Simulation summary

| crystal | space group | system | functional | calculated bandgap energy [eV] | experiment |
|---|---|---|---|---|---|
| LaSc3H4I8 | Imm2 | - | HSE06+D3 | 2.9 | - |
| Ba2CaReO6 | I4/m | - | PBEsol | 0.0 | - |
| NiAlP | - | slab model of the (110) surface, slab thickness of about 12 Å, surface indexed in the ordered cell | SOGGA | 0.0 | - |
| Zn3S2Te | P63mc | (10-10) surface, 3.4 Å film | r2SCAN | 1.5 | - |
| CoAlGe | P4/nmm | - | HSE06 | 0.0 | - |
| Sr4Ni4Sn2Si5Ge | Cm | - | HSE06 | 0.0 | - |
| WReS3Se | - | 2D sheet | BLYP | 0.0 | - |
| Cs2SiH6(110) surface | Fm-3m | t_film = 8.9 Å | HSE06 | 3.2 | - |
| LaPd4Sn2(100) surface | P42/mnm | t_film = 12.0 Å | r2SCAN | 0.0 | - |
| CsBrF6 (cesium hexafluorobromate) | R-3m | - | r2SCANh | 5.2 | - |
| CsTlO2 | C2/m | - | r2SCAN | 1.4 | - |
| AgCd2GaS4 | I-42m | - | HSE06 | 2.1 | AgCd2GaS4 (Pmn21): band gap = 2.15 eV (300 K) |
| LaRhSi2(010) surface | P21/m | t_film = 8.2 Å | HSE06 | 0.0 | bulk LaRhSi2 (oC16 (CeNiSi2 type), Cmcm): band gap = 0 eV (a metal, no gap) |
| Ni3Al | Pmmn | (001) surface, 4.3 Å film | LDA | 0.0 | bulk Ni3Al (phase not stated): band gap = 0 eV (metallic, no gap) |
| Mg3SnSSe3 | Cm | - | MN15 | 3.1 | - |
| PdCo3SiGe3(010) surface | Cm | t_film = 5.4 Å | WC | 0.0 | - |
| BaCu3O4 | Cmmm | - | r2SCAN+D4 | 0.5 | - |
| La3RhAl3Ge2(10-10) surface | P-62m | t_film = 6.2 Å | r2SCAN | 0.0 | - |
| CaMgO2 | - | (010) film, about 9 Å thick, with Cu for the outermost Mg | PBEsol | 0.2 | - |
| Ba3Au4 | - | (010) film, about 12 Å thick, with Cu for the outermost Au | r2SCAN | 0.0 | - |
| LaRu2NiGa4 | R-3m | - | HSE12s | 0.0 | - |
| Sr3YZn4(110) surface | P4/mmm | t_film = 7.9 Å | HSE06 | 0.0 | - |
| ScNbGe | I4/mmm | (001) surface, 22.2 Å film | HSE06 | 0.0 | - |
| Sc4HfAl2(10-11) surface | R-3m | t_film = 12.3 Å | r2SCAN+SOC | 0.0 | - |